First-principles data

When Ba2C2I (P-1) is calculated with r2SCAN+rVV10 (remark: metallic, and in good metals electrons carry most of the heat), the bulk over shear modulus is 2.12, the longitudinal sound speed is 3.34 km/s, the transverse sound speed is 1.80 km/s, the mean sound speed is 2.01 km/s, the Debye temperature is 192 K and the minimum lattice thermal conductivity is 0.40 W/(m K).
As measured, CuO (C2/c) has a Debye temperature of 390 K (calorimetric, low-temperature heat capacity). We ran r2SCAN meta-GGA on tetragonal cupric oxide (P4₂/mmc, No. 131) and found that its bulk over shear modulus is 5.66, its longitudinal sound speed is 5.80 km/s, its transverse sound speed is 2.19 km/s, its mean sound speed is 2.49 km/s, its Debye temperature is 335 K and its minimum lattice thermal conductivity is 1.2 W/(m K).
When orthorhombic yttrium iron iridium oxide (Y₂FeIrO₇) (Imma, No. 74) is calculated with r2SCAN+U, the bulk over shear modulus is 2.18, the longitudinal sound speed is 6.71 km/s, the transverse sound speed is 3.58 km/s, the mean sound speed is 4.00 km/s, the Debye temperature is 522 K and the minimum lattice thermal conductivity is 1.5 W/(m K).
Experiment gives PbSe (Fm-3m) a longitudinal speed of sound of 3200 m/s (300 K, ultrasonic pulse-echo), a transverse speed of sound of 1750 m/s (300 K, ultrasonic pulse-echo), a mean speed of sound of 1.805 km/s (polycrystal, 295 K, ultrasonic pulse-echo) and a Debye temperature of 138 K (200 K, calorimetric). When B2 lead selenide is calculated with r2SCAN+rVV10 (remark: metallic, and in good metals electrons carry most of the heat), the bulk over shear modulus is 3.39, the longitudinal sound speed is 2.97 km/s, the transverse sound speed is 1.37 km/s, the mean sound speed is 1.54 km/s, the Debye temperature is 155 K and the minimum lattice thermal conductivity is 0.36 W/(m K).
When CaMo2O(PO4)2 (Pnma) is calculated with r2SCAN+U, the bulk over shear modulus is 2.04, the longitudinal sound speed is 6.32 km/s, the transverse sound speed is 3.44 km/s, the mean sound speed is 3.83 km/s, the Debye temperature is 488 K and the minimum lattice thermal conductivity is 1.3 W/(m K).
We ran r2SCAN meta-GGA on CaBi6V4O20 (P-1) and found that its bulk over shear modulus is 1.65, its longitudinal sound speed is 3.74 km/s, its transverse sound speed is 2.16 km/s, its mean sound speed is 2.40 km/s, its Debye temperature is 292 K and its minimum lattice thermal conductivity is 0.75 W/(m K).
We ran r2SCAN meta-GGA on orthorhombic Sc-Zn-In compound Sc₂Zn₂In (Cmmm, No. 65) (remark: metallic, and in good metals electrons carry most of the heat) and found that its bulk over shear modulus is 1.69, its longitudinal sound speed is 4.97 km/s, its transverse sound speed is 2.86 km/s, its mean sound speed is 3.18 km/s, its Debye temperature is 353 K and its minimum lattice thermal conductivity is 0.83 W/(m K).
When triclinic bismuth copper tungsten oxide (BiCuW₂O₈) (P-1, No. 2) is calculated with r2SCAN meta-GGA, the bulk over shear modulus is 2.00, the longitudinal sound speed is 4.35 km/s, the transverse sound speed is 2.38 km/s, the mean sound speed is 2.66 km/s, the Debye temperature is 334 K and the minimum lattice thermal conductivity is 0.90 W/(m K).
When Ta2NbO6 (P42/mnm) is calculated with r2SCAN meta-GGA, the bulk over shear modulus is 2.21, the longitudinal sound speed is 6.80 km/s, the transverse sound speed is 3.61 km/s, the mean sound speed is 4.04 km/s, the Debye temperature is 527 K and the minimum lattice thermal conductivity is 1.5 W/(m K).
We ran r2SCAN meta-GGA on tetragonal Ba-Sn compound BaSn (I4₁/amd, No. 141) (remark: metallic, and in good metals electrons carry most of the heat) and found that its bulk over shear modulus is 1.68, its longitudinal sound speed is 3.08 km/s, its transverse sound speed is 1.77 km/s, its mean sound speed is 1.97 km/s, its Debye temperature is 171 K and its minimum lattice thermal conductivity is 0.31 W/(m K).
We ran r2SCAN meta-GGA on orthorhombic ordered YMg₀.₂₅Zn₀.₇₅ (Pmmm, No. 47) (remark: metallic, and in good metals electrons carry most of the heat) and found that its bulk over shear modulus is 1.74, its longitudinal sound speed is 4.53 km/s, its transverse sound speed is 2.58 km/s, its mean sound speed is 2.87 km/s, its Debye temperature is 297 K and its minimum lattice thermal conductivity is 0.65 W/(m K).
When Nb2CoAs (P21/m) is calculated with r2SCAN meta-GGA (remark: metallic, and in good metals electrons carry most of the heat), the bulk over shear modulus is 1.92, the longitudinal sound speed is 6.14 km/s, the transverse sound speed is 3.41 km/s, the mean sound speed is 3.80 km/s, the Debye temperature is 454 K and the minimum lattice thermal conductivity is 1.2 W/(m K).